DFT results

rhombohedral LaYLuAlO6 (space group R3, #146) was studied in r²SCAN, where its total (electronic + ionic) dielectric constant equals 22.7.

tetragonal CaWO4 (+1.5% shear deformation between [001] and [110]) was studied in r²SCAN, where its total (electronic + ionic) dielectric constant equals 10.4. Experiment gives unstrained CaWO4 (I41/a) a static permittivity of 10.7 (powder, microwave permittivity measurement).

Within SG4, alpha-AgAlO2 (+1.5% shear deformation between [0001] and [11-20]) is found to have a total (electronic + ionic) dielectric constant of 10.9.

orthorhombic CsAlSeS (space group Ama2, #40) (uniaxial strain ε = -0.5% along [001]) was studied in r²SCAN, where its total (electronic + ionic) dielectric constant equals 6.7.

Within GGA-PBEsol, monoclinic Cs5K3S2Se2 (space group Cm, #8) (uniaxial strain ε = -2.4% along [100]) is found to have a total (electronic + ionic) dielectric constant of 7.1.

Sn2Cd3SSe4 (space group Imm2) was studied in r²SCAN, where its total (electronic + ionic) dielectric constant equals 9.2.

trigonal BaInO6I (space group P312, #149) was studied in GAM, where its total (electronic + ionic) dielectric constant equals 9.8.

Within GGA-PBEsol, rhombohedral Ca2PAt (space group R-3m, #166) is found to have a total (electronic + ionic) dielectric constant of 12.8.

tetragonal RbMgH2F (space group P4/mmm, #123) was studied in GGA-PBEsol, where its total (electronic + ionic) dielectric constant equals 8.4.

tetragonal MgGa2SiN4 (space group I-42m, #121) was studied in r²SCAN, where its total (electronic + ionic) dielectric constant equals 9.0.

Within r²SCAN, orthorhombic HfZr2GeO8 (space group Cmm2, #35) is found to have a total (electronic + ionic) dielectric constant of 37.9.

Mg2CdSe3 (space group Cmc21) was studied in GGA-PBEsol, where its total (electronic + ionic) dielectric constant equals 8.2.

BaCdO2 (space group R-3m) was studied in GGA-PBEsol, where its total (electronic + ionic) dielectric constant equals 28.2.

Within r²SCAN, orthorhombic Be2C3 (space group Pnnm, #58) (uniaxial strain ε = +1.2% along [010]) is found to have a total (electronic + ionic) dielectric constant of 13.3.

cubic Ca6ZrSe8 (space group Fm-3m, #225) (+2.4% biaxial strain parallel to (111), zero out-of-plane strain) was studied in GGA-PBEsol, where its total (electronic + ionic) dielectric constant equals 14.9.

Within GGA-PBEsol, rhombohedral NaSbTe2 (space group R3m, #160) (remark: doubtful) is found to have a total (electronic + ionic) dielectric constant of 43.1.

Within r²SCAN, AgAlGeSe3S (space group P1) is found to have a total (electronic + ionic) dielectric constant of 9.1.

Within r2SCAN+D3(BJ), AgGaSnO4 (space group I-4) (remark: doubtful) is found to have a total (electronic + ionic) dielectric constant of 8.4.

Within r²SCAN, hexagonal CaTe (space group P6_3/mmc, #194) (pressure: 1.5 GPa) is found to have a total (electronic + ionic) dielectric constant of 10.9.

Within GGA-PBEsol, tetragonal CsCuC2 (space group P4_2/mmc, #131) is found to have a total (electronic + ionic) dielectric constant of 7.3.

cubic Cs3SO4F (space group P-43m, #215) was studied in GGA-PBEsol, where its total (electronic + ionic) dielectric constant equals 7.2.

orthorhombic SrCaSb2O4Cl2 (space group Amm2, #38) was studied in GGA-PBEsol, where its total (electronic + ionic) dielectric constant equals 14.9.

Within GGA-PBEsol, cubic Li12SbAs3 (space group Pm-3m, #221) (remark: doubtful) is found to have a total (electronic + ionic) dielectric constant of 21.7.

Within GGA-PBEsol, orthorhombic LiAgS (space group Cmme, #67) is found to have a total (electronic + ionic) dielectric constant of 8.9.